crystal	symmetry	case	method	remark	result	experiment
Ti<sub>3</sub>Te<sub>4</sub>	No. 166	-	rev-vdW-DF2	-	volume 24.9 Å³/atom	-
Na<sub>4</sub>Li<sub>4</sub>HfTiO<sub>8</sub>	No. 2	-	SCAN	doubtful	hole mass (harmonic mean over directions) 1.370 m_e	-
Sr<sub>2</sub>Sc<sub>2</sub>O<sub>5</sub>	No. 123	-	PBEsol	-	energy of formation -3.24 eV/atom	-
NiPd<sub>2</sub>Fe	No. 123	biaxially strained by -1% in the (001) plane	HSE03	-	net moment 1.32 μB/atom	-
MnPtCo3Ni3	Amm2	+0.5% biaxial strain in the (010) plane	PBEsol+DMFT	-	largest lasting moment of a d shell in the paramagnet 3.329 μB; largest instantaneous moment of a d shell 3.541 μB	-
Ag<sub>4</sub>TeO<sub>4</sub>S	No. 198	10 GPa	HSE06	-	calculated band gap 2.19 eV	-
Ta7W	C2/m	-	optB88-vdW	-	density of states within about 0.2 eV of the Fermi level 1.134 states/eV per atom	-
AuVS<sub>2</sub>	No. 166	20 GPa	r²SCAN	-	change in volume -14.21 %	-
Cs<sub>2</sub>NaScCl<sub>6</sub> double perovskite	-	in the Cs<sub>2</sub>NaTbCl<sub>6</sub> lattice	PBEsol+U+D3(BJ)	-	shear modulus (Hill average) 11.10 GPa; Young's modulus (Hill average) 27.18 GPa; elastic constant C11 34.47 GPa; elastic constant C12 7.46 GPa; elastic constant C44 9.73 GPa	-
NbNi2Sn	Fm-3m	-	CHGNet 0.3.0 (machine-learned potential)	-	volume 14.9 Å³/atom	volume 14.74 Å³/atom (diffraction)
HP3-SiS<sub>2</sub>	-	[110]–[001] shear strain: +2.4%	PET-MAD-S 1.6 (machine-learned potential)	-	energy relative to the unstrained cell 1.442 meV/atom; shear stress 0.853 GPa	-
Fe5Ni6Ga	C2/m	-	MACE-MPA-0 (machine-learned potential)	-	energy of formation -0.10 eV/atom	-
Ta<sub>3</sub>CrAl<sub>2</sub>C<sub>2</sub>	No. 156	biaxially strained by +1% in the (0001) plane	SOGGA	-	volume 13.5 Å³/atom	-
Sr<sub>2</sub>HfZrF<sub>12</sub>	No. 21	in the Ba<sub>2</sub>HfZrF<sub>12</sub> lattice	HSE06	-	calculated band gap 8.65 eV	-
ordered In<sub>0.5</sub>Al<sub>0.5</sub>Te	No. 160	-	PBEsol	-	density of states within about 0.2 eV of the Fermi level 0.254 states/eV per atom; mean Fermi velocity 6.240 10⁵ m/s; energy relative to the I4/mcm structure 48.78 meV/atom	-
SrCaIrPtSn4	Amm2	-1% biaxial strain in the (001) plane	HSE06	-	density of states within about 0.2 eV of the Fermi level 0.297 states/eV per atom; energy relative to the unstrained cell 2.889 meV/atom; mean in-plane stress, positive in tension -2.045 GPa	-
CaZn<sub>2</sub>O<sub>3</sub>	No. 156	-	PBEsol	doubtful	mean electronic relative permittivity 4.572; long-wavelength refractive index (mean over directions) 2.138	-
SnTa<sub>2</sub>TiO<sub>8</sub>	No. 10	7.5 GPa	PBEsol	-	net moment 0.08 μB/atom	-
RbTe	No. 55	under uniaxial strain of +0.8% in the [100] direction	PBEsol	-	longest distance from Rb to its first shell of neighbours 3.915 Å; mean transverse strain -0.164 %	-
Sc5RuPd4	P4/mmm	-	LDA (VWN)	-	density of states within about 0.2 eV of the Fermi level 0.534 states/eV per atom	-
C<sub>5</sub>H<sub>6</sub>N<sub>2</sub>O<sub>4</sub>	No. 2	biaxially strained by +3% in the (010) plane	HSE06+D3	-	calculated band gap 4.96 eV	-
In2Ge3S3Te3	R3m	-	rVV10	-	volume 26.5 Å³/atom	-
Fe4Pt	I4/m	spins up-up-down	r²SCAN	-	largest spin moment on one atom 3.012 μB	-
HfRu<sub>4</sub>Zn<sub>2</sub>Ge	No. 123	-	MACE-MPA-0 (machine-learned potential)	-	lowest optical phonon at the zone centre (negative if imaginary) 75.88 cm⁻¹	-
Sn<sub>2</sub>Cd<sub>3</sub>Se<sub>2</sub>Te<sub>3</sub>	No. 12	-	r²SCAN	-	mean distance from the Cd site to its 6 nearest neighbours 2.994 Å	-
NbMo<sub>3</sub>CN<sub>3</sub>	No. 156	biaxially strained by +1.6% in the (0001) plane	r²SCAN	-	strain normal to the (0001) plane -0.912 %	-
CaS<sub>2</sub>	No. 15	-	HSE06	-	volume 22.4 Å³/atom	-
AuPd<sub>2</sub>AgSn<sub>2</sub>	No. 156	-	PET-OMat-S (machine-learned potential)	-	volume 18.6 Å³/atom	-
Mg<sub>2</sub>CdZnSe<sub>4</sub>	No. 121	-	vdW-DF2	-	volume 28.3 Å³/atom	-
MgNi2Cl6	C2/m	-	r²SCAN+rVV10	-	energy of formation -1.49 eV/atom	-
SiTe	C2	-0.5% uniaxial strain along [100]	rVV10	-	energy relative to the unstrained cell 0.032 meV/atom; uniaxial stress, positive in tension -0.092 GPa	-
AgPtB	No. 164	under uniaxial strain of -3% in the [11-20] direction	PBEsol	-	volume 13.0 Å³/atom	-